First-principles data

VSi7C8 (space group P3m1) was studied in PET-OMat-S (machine-learned potential), where its K_0 equals 206 GPa.

Within DFT (LDA), CS2 (space group P42/mnm) is found to have a m_e* of 0.83 mₑ.

TiNi4Si5 (space group P4/mmm) was studied in PET-OMat-S (machine-learned potential), where its formation energy equals -0.33 eV per atom.

A15 V3Ge (space group Pm-3n) was studied in rSCAN, where its calculated band-gap energy equals 0.00 eV. Measurements on it find a band gap of 0 eV (a metal, no gap).

La3NOS2 (space group C2/m) was studied in DFT-PBEsol, where its formation energy equals -2.43 eV per atom.

Within DFT-r2SCAN, VAg8 (space group I4/mmm) (spins alternating (101) planes) is found to have a net spin moment of 0.00 μ_B/atom.

Within DFT-PBEsol, CdCrRh2 (space group P4/mmm) is found to have a K_0 of 206 GPa.

L10 FePd was studied in vdW-DF-cx, where its net spin moment equals 1.60 μ_B/atom. Measurements on FePd (disordered fcc, Fm-3m) find a saturation moment per atom of 1.5 μB (298 K, atomically disordered).

Within GAM, fluorite-type MgF2 is found to have a calculated smallest direct gap of 6.933 eV. In the lab, MgF2 (P42/mnm) shows a band gap of 12.4 eV (reflectance).

Within DFT-r2SCAN, Ca4Zn2N2BiSb (space group P4/mmm) is found to have an electronic density of states near the Fermi level (within about 0.2 eV) of 0.093 states/eV per atom.

TlInAl2Po4 (space group P4/nbm) was studied in rSCAN (remark: doubtful: it includes the strain energy of another functional's geometry), where its energy relative to the I422 ordering equals 0.242 meV atom⁻¹.

Mn3Ni7 (space group C2/m) was studied in MACE-MPA-0 (machine-learned potential) (remark: not the ground state), where its formation energy equals -0.10 eV per atom.

Within DFT-r2SCAN, Bi2GeO5 (space group Cmc21) is found to have an average volume per atom of 14.7 Å³/atom. As measured, it has a volume of 14.46 Å³/atom (diffraction).

Cu3BrI2 (space group Imm2) was studied in GFN1-xTB (tight binding), where its K_0 equals 52 GPa.

Within DFT-r2SCAN, Al7N2P2As3 (space group Cm) is found to have a calculated band-gap energy of 1.30 eV.

In8Al2P8BiSb (space group Pm) was studied in PET-MAD-S 1.6 (machine-learned potential), where its K_0 equals 60 GPa.